First-principles data

EAM (force field) gives WMo in Cmme (-0.8% biaxial strain in the (001) plane) a volume of 15.6 A^3/atom. PBE gives Rh a volume of 14.0 A^3/atom. Experimentally, it has a volume of 13.75 Å³/atom (diffraction). rev-vdW-DF2 gives cubic GeTe in Fm-3m a volume of 26.9 A^3/atom. In experiments on GeTe (Fm-3m), the volume is 27.27 Å³/atom (diffraction). PET-OMat-S (machine-learned potential) predicts that AsMn in P6$_{3}$/mmc has a volume of 15.8 A^3/atom. Measurements on AsMn (Pnma) find a volume of 16.73 Å³/atom (diffraction).